Simulation summary

| Formula | Symmetry | Theory | Volume [Å³/atom] | experiment |
|---|---|---|---|---|
| LiThAsTe | #160 | r2SCAN+rVV10 | 27.6 | - |
| D03 Fe3Ge | - | DFT-r2SCAN | 11.9 | Fe3Ge (P63/mmc): volume = 12.21 Å³/atom (diffraction) |